- ZrTi6Ge4 (space group R-3m), (0001)-oriented surface, 14.0 Å slab: HSE06 calculated Eg 0.00 eV
- PdIn (space group C2/m), (100)-oriented surface, 6.6 Å slab: HSE06 calculated Eg 0.00 eV [expt.: bulk PdIn (B2, Pm-3m): band gap 0 eV (a metal, no gap)]
- AuAgBiSe3 (space group P21/m), (010) surface, 6.1 Å film: PBEsol calculated Eg 0.00 eV
- Ti2Ta (space group P6/mmm), (10-11)-oriented surface, 6.8 Å slab: HSEsol calculated Eg 0.00 eV
- MoPt3Cu2 (space group P4/mmm), (110)-oriented surface, 11.7 Å slab: PBEsol calculated Eg 0.00 eV
- TiAg2Al, (110) film, slab thickness of about 8 Å: HSE06 calculated Eg 0.00 eV
- BaZn2AlSn (space group I4mm): r2SCAN calculated Eg 0.00 eV
- BaTiO3 (space group C2/c), (110)-oriented surface, 15.1 Å slab: HISS+SOC calculated Eg 5.87 eV [expt.: bulk BaTiO3 (P4mm): band gap 3.3 eV]
- HfGe (space group Fm-3m), (001) surface, 21.5 Å film: optB88-vdW calculated Eg 0.00 eV [expt.: bulk HfGe (Pnma): band gap 0 eV (metallic, no gap)]
- CoTeI (space group Pmmn), sheet, thickness of 2 layers: rVV10 calculated Eg 0.00 eV
- Ti5In2Bi (space group I4/mmm), (100)-oriented surface, 4.2 Å slab: r2SCAN+rVV10 calculated Eg 0.00 eV
- Ta5Cu (space group C2/m), (110)-oriented surface, 9.6 Å slab: PBEsol calculated Eg 0.00 eV